Calculated properties

Task: estimate the GGA-PBEsol result for trigonal Ga6N4PAs (P3m1, No. 156).
Answer: bulk modulus 124 GPa

Task: estimate the rVV10 result for monoclinic ZrTiSe4Br4 (C2, No. 5).
Answer: bulk modulus 26 GPa

Task: estimate the r²SCAN result for monoclinic IrRh2Te3S6 (C2/m, No. 12).
Answer: bulk modulus 97 GPa

Q: What does GGA-PBEsol give for tetragonal BaCa2Al (P4/mmm, No. 123)?
A: The bulk modulus is 19 GPa.

Q: What does PET-OMat-S (machine-learned potential) give for orthorhombic InGa6As5Sb2 (Imm2, No. 44)?
A: The bulk modulus is 52 GPa.

Q: What does r²SCAN give for WC-type NbN (P-6m2) (at 5 GPa)?
A: The bulk modulus is 353 GPa.
As measured, NbN (hexagonal epsilon-NbN, P63/mmc) at ambient pressure has a bulk modulus of 360 GPa (powder, synchrotron XRD in diamond-anvil cell).

Q: What does HSE give for tetragonal RhCo3Al4 (P4/mmm, No. 123)?
A: The bulk modulus is 207 GPa.

Task: estimate the GGA-PBEsol result for rhombohedral Al2B2P3Sb (R3m, No. 160).
Answer: bulk modulus 99 GPa

Task: estimate the GGA-PBEsol result for trigonal In2GaAl3N6 (P3m1, No. 156).
Answer: bulk modulus 171 GPa

Task: estimate the GGA-PBEsol result for tetragonal Na3TaSe4 (I-42m, No. 121).
Answer: bulk modulus 20 GPa

Task: estimate the PET-OMat-S (machine-learned potential) result for hexagonal TaTiSi (P-62m, No. 189).
Answer: bulk modulus 173 GPa

Task: estimate the GGA-PBEsol result for triclinic Ba2Ga2Al2Se3S5 (P1, No. 1).
Answer: bulk modulus 33 GPa

Task: estimate the PET-OMat-S (machine-learned potential) result for orthorhombic Pd3Pt3Cu2 (Immm, No. 71).
Answer: bulk modulus 187 GPa

Task: estimate the PET-OMat-S (machine-learned potential) result for tetragonal Rh2CuAl (P4/mmm, No. 123).
Answer: bulk modulus 188 GPa

Q: What does MACE-MPA-0 (machine-learned potential) give for monoclinic KNaZn3O4 (Cm, No. 8)?
A: The bulk modulus is 73 GPa.

Q: What does PET-MAD-S 1.6+D3(BJ) (machine-learned potential) give for LiRhS2 (P-3m1)?
A: The bulk modulus is 81 GPa.

Task: estimate the rVV10 result for monoclinic TiS2Br2 (C2/m, No. 12).
Answer: bulk modulus 26 GPa

Task: estimate the GGA-PBEsol result for ScAl4N5 (I4/m).
Answer: bulk modulus 246 GPa

Task: estimate the rVV10 result for monoclinic BiSbTe2Cl2 (Pm, No. 6).
Answer: bulk modulus 27 GPa

Task: estimate the PET-MAD-S 1.6 (machine-learned potential) result for InBN2 (P-4m2).
Answer: bulk modulus 221 GPa

Task: estimate the SevenNet-l3i5 (machine-learned potential) result for orthorhombic Ca4AlGa3O10 (Fmm2, No. 42).
Answer: bulk modulus 117 GPa

Q: What does GGA-PBEsol give for trigonal CdZn7S6Se2 (P3m1, No. 156)?
A: The bulk modulus is 72 GPa.

Q: What does GGA-PBEsol give for monoclinic SrCa5O6 (C2/m, No. 12)?
A: The bulk modulus is 111 GPa.

Q: What does PET-OMat-S (machine-learned potential) give for tetragonal BeAg2SnTe4 (I-42m, No. 121)?
A: The bulk modulus is 41 GPa.